Within hybrid DFT (HSE06), Ag3PS4 (silver tetrathiophosphate) (space group Pmn21, no. 31) is found to have a calculated E_g^dir of 2.21 eV, a calculated energy gap including spin-orbit interaction of 2.20 eV, a volumetric mass density of 4.56 g/cm^3 and a formation energy with respect to competing phases of -30 meV/atom. Experimentally, it has a band gap of 2.43 eV (powder, diffuse reflectance).
Within hybrid DFT (HSE06), Na3BeH5 (space group I4/mcm) is found to have a calculated E_g^dir of 5.60 eV.
Within hybrid DFT (HSE06), Cd3Ga2Se6 (space group R3, no. 146) is found to have a calculated E_g^dir of 1.86 eV and a calculated energy gap including spin-orbit interaction of 1.72 eV.
Within DFT (r2SCAN), Rb2KAlO3 (space group C2/m, no. 12) is found to have a calculated E_g^dir of 3.50 eV.
ilmenite ferrous titanate (space group R-3, no. 148) was studied in hybrid DFT (HSE06), where its calculated E_g^dir equals 2.44 eV, its volumetric mass density equals 4.80 g/cm^3 and its formation energy with respect to competing phases equals -4 meV/atom. As measured, it has a density of 4.79 g/cm³ (ilmenite).
Within hybrid DFT (HSE06), Li4CdO3 (space group R-3m, no. 166) is found to have a calculated E_g^dir of 4.22 eV.
Within hybrid DFT (HSE06), wurtzite cadmium(II) oxide is found to have a calculated E_g^dir of 1.10 eV and a volumetric mass density of 6.54 g/cm^3. When CdO (Fm-3m) is measured, the smallest direct gap is 2.28 eV. When CdO (rock-salt, Fm-3m) is measured, the density is 8.15 g/cm³.
Within hybrid DFT (HSE06), Ruddlesden-Popper distrontium titanate (space group I4/mmm, no. 139) is found to have a calculated E_g^dir of 3.76 eV, a volumetric mass density of 5.05 g/cm^3 and a formation energy with respect to competing phases of -11 meV/atom. Experimentally, Sr2TiO4 (I4/mmm) has a density of 4.7 g/cm³.
Sr3SnCl8 (space group Pm, no. 6) was studied in r2SCAN+rVV10, where its calculated E_g^dir equals 3.83 eV.
Within hybrid DFT (HSE06), La3FeO6 (space group Cmc21) is found to have a calculated E_g^dir of 4.78 eV, a volumetric mass density of 5.98 g/cm^3 and a formation energy with respect to competing phases of -5 meV/atom.
Within hybrid DFT (HSE06), orthorhombic lanthanum yttriate is found to have a calculated E_g^dir of 6.33 eV.
CuC2N2H10Cl4 (space group P21/c) was studied in hybrid DFT (HSE06), where its calculated E_g^dir equals 2.85 eV.